First-principles data

Q: What does r2SCAN0 give for thorium(IV) nitride (No. 166)?
A: The volume is 16.9 Å³/atom.
When Th3N4 (R-3m) is measured, the volume is 16.94 Å³/atom (diffraction).

Task: estimate the PBE0 result for platinum diselenide (No. 164) (remark: it relaxed far from the starting structure).
Answer: volume 26.1 Å³/atom
Measurements on PtSe2 (P-3m1) find a volume of 20.18 Å³/atom (diffraction).

Q: What does r2SCAN+D3 give for La3LuSe6 (No. 58)?
A: The volume is 26.9 Å³/atom.
In the lab, it shows a volume of 26.68 Å³/atom (193 K, diffraction).

Q: What does HSE06 give for Na2In2GeS6 (No. 9)?
A: The volume is 26.1 Å³/atom.
As measured, it has a volume of 25.07 Å³/atom (293 K, diffraction).